Calculated properties

Within r2SCANh, alpha-GeTe in R3m is found to have an elastic tensor component C$_{33}$ of 29.2 GPa, an elastic tensor component C$_{44}$ of 27.9 GPa and an elastic tensor component C$_{66}$ of 35.6 GPa.

bcc Li was studied in optB88-vdW, where its elastic tensor component C$_{33}$ equals 14.9 GPa.

Within SCAN, B1 LiH is found to have an elastic tensor component C$_{33}$ of 83.6 GPa, an elastic tensor component C$_{44}$ of 51.9 GPa and an elastic tensor component C$_{66}$ of 51.9 GPa. As measured, it has a C44 of 42.4 GPa (single crystal, ultrasonic sound velocity).